First-principles data

Ti2LaNaO6 (space group No. 123) was studied in PBEsol+U (remark: doubtful), where its mh* (harmonic average over directions) equals 1.211 m₀. Within DFT-PBEsol, Fe7Rh4Ni3 (space group Pm) (on the lattice of Fe7Co4Ni3) is found to have a net spin moment of 1.26 μB per atom. rhombohedral graphite (C) was studied in rev-vdW-DF2, where its mean atomic volume equals 8.8 Å³ per atom. In the lab, C (R-3m) shows a volume of 8.74 Å³/atom (diffraction). Within SevenNet-l3i5 (machine-learned potential), IrCoGe2Si2 (space group No. 166) is found to have a mean atomic volume of 15.1 Å³ per atom. VHf11O24 (space group No. 25) was studied in DFT-PBE, where its net spin moment equals 0.03 μB per atom. Within PET-MAD-S 1.6+D3(BJ) (machine-learned potential), TiZrO4 (space group No. 65) (-0.75% uniaxial strain along [001]) is found to have a min. optical phonon freq. at Γ (imag. as negative) of -176.2 1/cm. Within r²SCAN+D3(BJ)-ATM, Li2InF3 (space group No. 71) (at 4.5 GPa) is found to have a mean atomic volume of 11.2 Å³ per atom. Within DFT-r2SCAN, Mo3ZrN4 (space group No. 164) (at 9 GPa) is found to have a mean atomic volume of 10.2 Å³ per atom. ZrSnCa2O6 (space group No. 225) (at 10 GPa) was studied in rigid-ion Morse (force field) (remark: without LO-TO splitting), where its highest optical phonon frequency at Γ equals 1082 1/cm. AlInO3 (space group No. 161) was studied in DFT-PBE, where its electron effective mass m* equals 0.27 m₀. Within HSE06@PBE, cubic ZrBaO3 (space group No. 221) is found to have a theoretical lowest direct band-gap energy E_dir of 5.260 eV. Experiment gives ZrBaO3 (Pm-3m) a smallest direct gap of 4.89 eV (cubic perovskite, UV-visible transmittance). SiO2 (space group No. 122) was studied in PET-OMat-S+D3(BJ) (machine-learned potential), where its min. optical phonon freq. at Γ (imag. as negative) equals 157.9 1/cm. Within PBEsol+D3(BJ), In3PSb2 (space group P3m1) is found to have a D(E) averaged from about 0.2 eV below to about 0.2 eV above EF of 0.055 states/eV per atom. Within PBE+D3(BJ), alpha-TiNBr (-4.5% uniaxial strain along [001]) is found to have a longest center-to-vertex distance in the N coordination polyhedron of 2.006 angstrom and a mean ε_trans of 0.343 %. HfZrN2 (space group P4/mmm) (-2% uniaxial strain along [100]) was studied in DFT-r2SCAN, where its lattice parameter c equals 4.562 angstrom, its crystallographic density Dx equals 10.59 g/cm^3, its nearest-neighbor distance averaged over all atoms equals 2.262 angstrom, its d_min(Hf–first shell) equals 2.262 angstrom, its longest center-to-vertex distance in the Hf coordination polyhedron equals 2.281 angstrom and its mean ε_trans equals 0.567 %. A two-dimensional crystal of W2S3Se (+1% uniaxial strain along a shortest lattice vector) was studied in DFT-PBEsol (remark: doubtful), where its ionization potential equals 5.37 eV.